At the PBE+U level, CrO9Rb2Sn3 (space group P63/mmc, No. 194) shows an a of 7.234 Å and a c-axis length of 10.28 Å.
At the DFT (PBEsol) level, AlCo2Cu2 (space group Imm2, No. 44) shows an a of 2.637 Å, a b-axis lattice constant of 3.305 Å, a c-axis length of 13.01 Å, a crystallographic density Dx of 7.967 g/cm3, a ⟨dNN⟩ of 2.458 Å and a shortest Co–neighbor distance in the first coordination shell of 2.419 Å.
According to DFT (PBEsol), ilmenite-type zinc tin trioxide (space group R-3, No. 148) has an a of 5.315 Å, a c-axis length of 14.04 Å, a crystallographic density Dx of 6.731 g/cm3, a ⟨dNN⟩ of 2.033 Å, a shortest Sn–neighbor distance in the first coordination shell of 2.049 Å and a d_max from Sn to its first coordination shell of 2.128 Å. Experiment gives it a = 5.284, c = 14.091 Å (powder, X-ray diffraction).
At the DFT (PBE) level, cobalt monoaluminide (space group C2/m, No. 12) shows an a of 8.474 Å, a b-axis lattice constant of 3.862 Å, a c-axis length of 4.955 Å, a crystallographic density Dx of 5.870 g/cm3, a ⟨dNN⟩ of 2.433 Å and a conventional-cell β of 115.9 deg. Experiment gives CoAl (Pm-3m) a density of 6.1 g/cm³.
According to PBE+D3(BJ), C7PbSi4 (space group P-6, No. 174) (uniaxial strain ∥ [1-100]: -1.5%) has an a of 5.290 Å, a c-axis length of 6.552 Å, a crystallographic density Dx of 4.179 g/cm3, a ⟨dNN⟩ of 1.689 Å, a shortest C–neighbor distance in the first coordination shell of 1.429 Å and a d_max from C to its first coordination shell of 1.794 Å.
At the DFT (PBEsol) level, Ga2InN3 (space group I-4m2, No. 119) (under biaxial strain of +2% in the (001) plane) shows an a of 3.348 Å, a c-axis length of 13.74 Å, a crystallographic density Dx of 6.387 g/cm3, a ⟨dNN⟩ of 2.002 Å, a shortest N–neighbor distance in the first coordination shell of 1.974 Å and a d_max from N to its first coordination shell of 2.141 Å.
According to DFT (PBE), gray elemental selenium (remark: doubtful) has an a of 4.504 Å. Experiment gives it a = 4.368, c = 4.958 Å (trigonal chain structure, x-ray diffraction).
At the DFT (PBE) level, PtSi2Ti (space group Pmn21, No. 31) (under biaxial strain of -2% in the (100) plane) shows an a of 4.138 Å, a b-axis lattice constant of 5.544 Å, a c-axis length of 5.008 Å, a crystallographic density Dx of 8.648 g/cm3, a ⟨dNN⟩ of 2.537 Å and a shortest Ti–neighbor distance in the first coordination shell of 2.569 Å.